DFT results

Experiment gives Ti3Pt (Pm-3n) at ambient pressure a volume of 15.91 Å³/atom (diffraction). We ran DFT (r2SCAN) on Ti3Pt (Pm-3n) (at 1.5 GPa) and found that its volume is 15.7 Å³ per atom.
We ran DFT-PBEsol on orthorhombic Ti2TaN3 (Amm2) and found that its volume is 9.9 Å³ per atom.
We ran DFT (LDA) on SrLaAu2Sb2 (P-3m1) and found that its volume is 26.1 Å³ per atom.
When rhombohedral F (R-3m) is calculated with BLYP+D3, the volume is 14.6 Å³ per atom.
We ran hybrid DFT (HSE06) on hexagonal ordered Sc2Al0.5Ga0.5N (P-6m2) and found that its volume is 15.9 Å³ per atom.
We ran OFR2 on tetragonal Pt4VHf3 (I4mm) and found that its volume is 17.2 Å³ per atom.
We ran SevenNet-0+D3(BJ) (machine-learned potential) on monoclinic SnIrS (P21/c) and found that its volume is 18.6 Å³ per atom.
When tetragonal SnAu2MgBa (I-4m2) is calculated with DFT-PBEsol, the volume is 24.9 Å³ per atom.
We ran DFT (r2SCAN) on triclinic ScSnRbF6 (P1) (remark: doubtful) and found that its volume is 17.1 Å³ per atom.
We ran r²SCAN+SOC on NbAl (Cmcm) and found that its volume is 16.9 Å³ per atom.
When rhombohedral NiMg (R-3m) is calculated with DFT (r2SCAN), the volume is 14.3 Å³ per atom.
We ran BEEF-vdW on orthorhombic Zn3Ca2SrBa6 (Cmm2) and found that its volume is 44.3 Å³ per atom.